Simulation summary

MoSi2-type TaNi₂; r2SCAN; volume 12.9 Å³/atom; vs experiment: volume = 13.11 Å³/atom (diffraction)
tin disulfide (space group No. 227); PBEsol; calculated band gap 1.06 eV; vs experiment: SnS2 (P-3m1): band gap = 2.28 eV (single crystal, XPS and inverse photoemission)